Formula  Symmetry  Case  Theory  Remark  Result  lab value
cubic SrVO3  Pm-3m  -  DFT-PBEsol  -  density of states N(E) averaged over approximately E_F ± 0.2 eV 0.315 states/eV per atom  -
TiTa2NiSi4  Pmm2  at 6 GPa  DFT (r2SCAN)  doubtful: it relaxed to a cell whose proportions differ from the given one's by over 8%  density of states N(E) averaged over approximately E_F ± 0.2 eV 0.428 states/eV per atom  -
Ba2Pt2Au2BiAsP2  P4mm  -  DFT-PBEsol  doubtful  density of states N(E) averaged over approximately E_F ± 0.2 eV 0.304 states/eV per atom  -
Ge2Ga2S5  P-3m1  -3.6% (0001) biaxial strain  r2SCAN+rVV10  -  density of states N(E) averaged over approximately E_F ± 0.2 eV 0.141 states/eV per atom; E_strain 25.07 meV atom⁻¹; mean biaxial stress (tension positive) -6.162 GPa  -
Mn3Ga  P63/mmc  at 6 GPa  DFT (LDA)  not the ground state  density of states N(E) averaged over approximately E_F ± 0.2 eV 1.415 states/eV per atom; near-E_F spin polarization 32.45 %; highest spin moment of any atom 0.658 μB  Mn3Ga (D0_22, I4/mmm) at ambient pressure: ordered moment = 3.29 μB (for Mn, 2b site, total magnitude, tilted 21 deg from c-axis, neutron diffraction)
Bi5As4Te  Immm  -  SCAN  -  density of states N(E) averaged over approximately E_F ± 0.2 eV 0.356 states/eV per atom  -
LaAu5  P6/mmm  fixed PuAu5 cell  SCAN+rVV10  -  density of states N(E) averaged over approximately E_F ± 0.2 eV 0.446 states/eV per atom  -
Ag2CuIn4  C2/m  at a pressure of 3 GPa  DFT-PBEsol  -  density of states N(E) averaged over approximately E_F ± 0.2 eV 0.349 states/eV per atom  -
TaFe6Zn  P4/mmm  -  LAK  -  density of states N(E) averaged over approximately E_F ± 0.2 eV 0.474 states/eV per atom; near-E_F spin polarization -60.28 %; highest spin moment of any atom 2.547 μB  -
MgHg2ZnO4  Pmm2  fixed MgCd2ZnO4 cell  r2SCAN+D3(BJ)  -  density of states N(E) averaged over approximately E_F ± 0.2 eV 0.121 states/eV per atom  -
Ru3NiGe4  Pm  -  DFT (r2SCAN)  -  density of states N(E) averaged over approximately E_F ± 0.2 eV 0.465 states/eV per atom  -
Pb2CdH6  I4/mmm  -  hybrid DFT (HSE06)  -  density of states N(E) averaged over approximately E_F ± 0.2 eV 0.061 states/eV per atom  -
VSnSe3Te  Cm  fixed VPtSe3Te cell  rev-vdW-DF2  -  density of states N(E) averaged over approximately E_F ± 0.2 eV 0.721 states/eV per atom; near-E_F spin polarization 46.46 %; highest spin moment of any atom 1.194 μB  -
TiMoTaC3  P3m1  at 12 GPa  DFT-PBEsol  -  density of states N(E) averaged over approximately E_F ± 0.2 eV 0.373 states/eV per atom  -
Sc6In2N  Fm-3m  -  DFT (LDA)  -  density of states N(E) averaged over approximately E_F ± 0.2 eV 0.861 states/eV per atom  -
SrRuO3  I4/mcm  +1.2% (100) biaxial strain  vdW-DF-C09  -  density of states N(E) averaged over approximately E_F ± 0.2 eV 0.578 states/eV per atom; near-E_F spin polarization -15.72 %; highest spin moment of any atom 1.055 μB  SrRuO3 (Pnma): ordered moment = 1.4 μB (for Ru, at a low temperature, by neutron diffraction, on a powder)
MoCo2Cu  I4/mmm  -  TM  -  density of states N(E) averaged over approximately E_F ± 0.2 eV 0.619 states/eV per atom; ⟨v_F⟩ 3.567 10⁵ m/s  -
V2Sb  I4/mmm  -  DFT-PBEsol  -  density of states N(E) averaged over approximately E_F ± 0.2 eV 0.945 states/eV per atom; ⟨v_F⟩ 3.093 10⁵ m/s  -
Hf2TaS2Se4  P3m1  -  r2SCAN+rVV10  -  density of states N(E) averaged over approximately E_F ± 0.2 eV 0.289 states/eV per atom  -
Mn2PdNi3  P2/m  -  DFT (r2SCAN)  -  density of states N(E) averaged over approximately E_F ± 0.2 eV 0.513 states/eV per atom; near-E_F spin polarization -47.85 %; highest spin moment of any atom 3.713 μB  -
ScHf4Tl5  P4/mmm  fixed ScTi4Tl5 cell  DFT (r2SCAN)  doubtful: the cells may be in different spin or electronic states, so their differences needn't come from the stated change  density of states N(E) averaged over approximately E_F ± 0.2 eV 0.605 states/eV per atom  -
Fe3Au2  P4/mmm  -  SCAN+rVV10  -  density of states N(E) averaged over approximately E_F ± 0.2 eV 0.681 states/eV per atom; near-E_F spin polarization -57.81 %; highest spin moment of any atom 3.165 μB  -
NiCo6Ge  P-6m2  -0.75% biaxial strain in the (0001) plane  DFT-PBEsol  -  density of states N(E) averaged over approximately E_F ± 0.2 eV 1.154 states/eV per atom; near-E_F spin polarization -67.29 %; highest spin moment of any atom 1.486 μB; E_strain 1.734 meV atom⁻¹; mean biaxial stress (tension positive) -3.613 GPa  -
Ta3Co2Mo4  P-3m1  -  vdW-DF2  -  density of states N(E) averaged over approximately E_F ± 0.2 eV 0.998 states/eV per atom; near-E_F spin polarization 14.21 %; highest spin moment of any atom 1.322 μB  -
A15 V3Ni  -  ε = -3% along [111], all other strain components zero  DFT-PBEsol  -  density of states N(E) averaged over approximately E_F ± 0.2 eV 1.427 states/eV per atom; E_strain 12.21 meV atom⁻¹; uniaxial normal stress (compression negative) -10.68 GPa  -
BaHgCu2P2  P-3m1  -  HSE03  -  density of states N(E) averaged over approximately E_F ± 0.2 eV 0.141 states/eV per atom  -
Ta2VWN4  P3m1  -  DFT-PBEsol  -  density of states N(E) averaged over approximately E_F ± 0.2 eV 0.251 states/eV per atom  -
Hf2VW3  P4/mmm  fixed Ta2VW3 cell  DFT (r2SCAN)  -  density of states N(E) averaged over approximately E_F ± 0.2 eV 1.202 states/eV per atom  -
AgCo8  I4/mmm  -  SOGGA  -  density of states N(E) averaged over approximately E_F ± 0.2 eV 0.973 states/eV per atom; near-E_F spin polarization -67.77 %; highest spin moment of any atom 1.638 μB  -
VCu3  Fm-3m  -  DFT-PBEsol  -  density of states N(E) averaged over approximately E_F ± 0.2 eV 0.547 states/eV per atom; ⟨v_F⟩ 2.786 10⁵ m/s; Voigt–Reuss–Hill shear modulus 59.90 GPa; Hill-averaged Young's modulus 162.0 GPa; c11 202.8 GPa; c12 172.9 GPa  -
Nb8Re  I4/mmm  at a pressure of 8 GPa  DFT-PBEsol  -  density of states N(E) averaged over approximately E_F ± 0.2 eV 1.031 states/eV per atom  -
Sc4RhAg3  P4/mmm  -  MS-B86bl  -  density of states N(E) averaged over approximately E_F ± 0.2 eV 0.776 states/eV per atom  -